{"compound": "Bi2TeSe", "space_group": "P3m1, trigonal", "method": "revTPSS", "remark": "doubtful: it includes the strain energy of another functional's geometry", "E_f [eV/atom]": -0.3}
{"compound": "Sr3Mn6Si2", "space_group": "I-42m", "method": "DFT (PBE)", "net magnetic moment μ [μB/atom]": 0.0}
{"compound": "K2NaAs", "space_group": "P63/mmc", "method": "DFT (PBEsol)", "mean atomic volume [Å3/atom]": 32}
{"compound": "carbon", "system": "freestanding sheet, uniaxially strained in-plane by +2%, normal to a shortest lattice vector, remaining dimensions unchanged", "method": "DFT (PBEsol)", "thickness d from the bottommost to the topmost atom [angstrom]": 0.000}
{"compound": "TaSiC2", "space_group": "P6_3mc, hexagonal", "system": "uniaxial strain ∥ [1-100]: +3%", "method": "MACE-MPA-0 (machine-learned potential)", "mean atomic volume [Å3/atom]": 13}
{"compound": "Pb3S2Se", "space_group": "P-3m1", "system": "+1.5% uniaxial strain along [11-20]", "method": "MACE-MPA-0 (machine-learned potential)", "mean atomic volume [Å3/atom]": 28}
{"compound": "aluminium antimonide", "method": "DFT (PBEsol)", "GH [GPa]": 28.74, "modulus of elasticity (Hill average) [GPa]": 73.18, "elastic constant C11 [GPa]": 80.37, "elastic constant C12 [GPa]": 40.54, "elastic constant C44 [GPa]": 36.74, "experiment": "shear modulus = 32.5 GPa (isotropic average), Young's modulus = 83 GPa (polycrystal, 298 K), C11 = 89.39 GPa (sphalerite, 300 K, ultrasonic wave propagation), C12 = 43.41 GPa (zinc blende, 300 K), C44 = 40.76 GPa"}
{"compound": "rubidium bromide", "space_group": "Pm-3m, cubic", "system": "(001) biaxial strain, ε = +1%", "method": "PET-OMat-S+D3(BJ) (machine-learned potential)", "mean atomic volume [Å3/atom]": 35, "experiment": "unstrained RbBr (Fm-3m): volume = 40.65 Å³/atom (diffraction)"}